Computed values

crystal & symmetry & case & method & remark & result & experiment \\
\hline
Hf3TiP4 & P2/c & - & MACE-MPA-0 (machine-learned potential) & - & E$_{f}$ -1.22 eV/atom & - \\
tetragonal Y$_{2}$Co$_{5}$As$_{2}$ & P4/mmm & lattice parameters set to Y$_{2}$Co$_{5}$P$_{2}$ values & r²SCAN & - & D(E) averaged from about 0.2 eV below to about 0.2 eV above E$_{F}$ 0.621 states/eV per atom; degree of spin polarisation around E$_{F}$ -34.32 %; highest spin moment of any atom 1.600 μ_B & - \\
monoclinic HfNbCoSi$_{2}$ & C2/m & -1.5% equibiaxial strain in (010) & GGA-PBEsol & - & mean atomic volume 14.3 A^3/atom & - \\
BaMoSe3 & Pm-3m & - & HSE & - & E$_{f}$ -0.86 eV/atom & - \\
rhombohedral ordered AlAs$_{0.75}$Sb$_{0.25}$ & R3m & - & r²SCAN & - & harmonic average of the effective mass of holes over crystal directions 0.278 m₀ & - \\
tetragonal NaLiTlPO$_{4}$ & I-4 & - & LDA & doubtful & harmonic average of the effective mass of holes over crystal directions 0.896 m₀ & - \\
tetragonal MnNi$_{3}$Al$_{2}$ & P4/mmm & - & GGA-PBEsol & - & theoretical bandgap energy 0.00 eV & - \\
monoclinic SRO (SrRuO$_{3}$) & P2$_{1}$/m & - & HSE & - & theoretical minimum direct band gap 1.505 eV; Voigt–Reuss–Hill shear modulus 74.12 GPa; Young's modulus (Voigt–Reuss–Hill average) 189.5 GPa; Poisson's ratio (Hill) 0.278; longitudinal wave velocity of the polycrystalline aggregate 6.171 km/s; polycrystalline transverse sound velocity 3.421 km/s & SrRuO3 (Pnma): shear modulus 60.1 GPa (sound velocities), Young's modulus 161 GPa (sound velocities), Poisson's ratio 0.343 (polycrystal, 97% dense, ultrasonic pulse-echo), longitudinal speed of sound 6.312 km/s (polycrystal, 295 K, experimental column of Table IV), transverse speed of sound 3.083 km/s (polycrystal, 295 K, experimental column of Table IV) \\
triclinic ordered CuIn$_{0.5}$Al$_{0.5}$SSe & P1 & at 6 gigapascals & GGA-PBEsol & - & theoretical bandgap energy 0.79 eV & - \\
cubic ordered Sr$_{0.5}$Ca$_{0.5}$Y$_{2}$O$_{4}$ & F-43m & - & GGA-PBEsol & - & bulk elastic modulus 119 GPa & - \\
trigonal NbPt$_{2}$SSe$_{5}$ & P3m1 & - & mBEEF & doubtful: it includes the strain energy of another functional's geometry & E$_{f}$ -0.50 eV/atom & - \\
Hf2SnO & Cc & - & MACE-MPA-0 (machine-learned potential) & without LO-TO splitting & highest-frequency Γ mode without LO–TO splitting 467 cm^-1 & - \\
double perovskite Ba2CdWO6 & Fm-3m & at p = 12 GPa & GGA-PBEsol & doubtful & ε(0) 28.6 & - \\
monoclinic Y$_{4}$AuAsSe$_{2}$ & P2/m & - & r²SCAN & - & E$_{f}$ -1.71 eV/atom & - \\
hcp Ni & P63/mmc & -3% biaxial strain in the (10-10) plane, other dimensions held & LDA (VWN) & - & magnetic moment per atom 0.57 Bohr magnetons per atom & unstrained Ni (fcc, Fm-3m): saturation moment per atom 0.61 μB (298 K) \\
tetragonal PuCu$_{2}$Si$_{2}$ & I4/mmm & - & GGA-PBEsol & - & D(E) averaged from about 0.4 eV below to about 0.4 eV above E$_{F}$ 1.353 states/eV per atom; highest spin moment of any atom 4.806 μ_B & - \\
rhombohedral La$_{2}$S$_{2}$Te & R3m & - & rev-vdW-DF2 & - & bulk elastic modulus 30 GPa & - \\
tetragonal Ba$_{5}$Mg & P4/mmm & - & r²SCAN & - & ρ 3.336 g cm⁻³; mean nearest-neighbour distance 4.102 Å; length of lattice vector a 4.434 Å; length of lattice vector c 18.00 Å; minimum nearest-neighbour distance for Mg 3.770 Å & - \\
rhombohedral ordered ScIn$_{0.5}$Ga$_{0.5}$O$_{3}$ & R3 & - & mBJ & - & average electron effective mass 0.54 m₀ & - \\
orthorhombic Cu$_{2}$MnSbS$_{4}$ & Fmm2 & UUD spin structure & WC & - & magnetic moment per atom 0.15 Bohr magnetons per atom & - \\
orthorhombic C$_{2}$H$_{6}$Br$_{5}$SeTa & Cmc2$_{1}$ & +1.6% (100) biaxial strain, out-of-plane dimension fixed & HSE06+D3(BJ) & - & theoretical minimum direct band gap 2.966 eV; harmonic average of the effective mass of holes over crystal directions 2.232 m₀; E$_{strain}$ 0.709 meV atom⁻¹; average in-plane normal stress (+ tensile, − compressive) 0.359 GPa & - \\
tetragonal NaHgPS$_{4}$ & I-4 & - & GGA-PBEsol & - & harmonic average of the effective mass of holes over crystal directions 1.458 m₀ & - \\
beta-yttrium disilicate & - & at 3 gigapascals & vdW-DF-cx & doubtful & harmonic average of the effective mass of holes over crystal directions 2.207 m₀ & - \\
trigonal Lu$_{2}$Ge$_{2}$O$_{5}$ & P-3m1 & lattice parameters set to Sc$_{2}$Ge$_{2}$O$_{5}$ values & rev-vdW-DF2 & doubtful & average electron effective mass 0.62 m₀ & - \\